DFT results

AcGa<sub>4</sub> (space group I4/mmm) / r2SCAN meta-GGA / volume 22 Å³ per atom
magnesium disulfate (space group Cmcm) / DD-r2SCANH / excess of the least direct gap over the band gap by DD-r2SCANH 0.00 eV
Li2UF8 (lithium uranium fluoride) (space group P-1), no spin / r2SCAN+rVV10 / energy of formation -3.4 eV per atom
K<sub>3</sub>NaFeCl<sub>6</sub> (space group C2/m) / r2SCAN+U+rVV10 (remark: the magnetic order is undecided) / largest atomic moment 3.55 μB / magnetisation 0.11 T
Ca<sub>2</sub>TaMoO<sub>6</sub> (space group P2<sub>1</sub>/m) / r2SCAN+U / energy of formation -3.1 eV per atom
Sr<sub>4</sub>FeO<sub>5</sub> (space group Pmn2<sub>1</sub>) / r2SCAN+U / largest atomic moment 3.29 μB / magnetisation 0.00 T / lead of parallel spins over the best other order -64 meV per magnetic atom
lutetium monosilicide (space group Pnma) / r2SCAN meta-GGA / volume 20 Å³ per atom
Na<sub>2</sub>LiPO<sub>4</sub> (space group Cmc2<sub>1</sub>) / r2SCAN meta-GGA / energy of formation -2.4 eV per atom
KLaSiS<sub>4</sub> (space group P2<sub>1</sub>) / r2SCAN meta-GGA / density 3.02 g/cm³ / cohesive energy 4.74 eV/atom [experiment: KLaSiS4 (monoclinic): density = 3.127 g/cm³ (single crystal, from X-ray cell)]
VCr<sub>2</sub>GeB<sub>4</sub> (space group Pmmm) / r2SCAN meta-GGA / volume 9 Å³ per atom
manganese(II) titanate-II / r2SCAN+U+rVV10 / volume 11 Å³ per atom [experiment: MnTiO3 (R-3): volume = 10.89 Å³/atom (diffraction)]
Cs2GeIF5 (space group R32) / r2SCANh / calculated least direct gap 4.20 eV / density 3.76 g/cm³ / energy above competing phases 66 meV/atom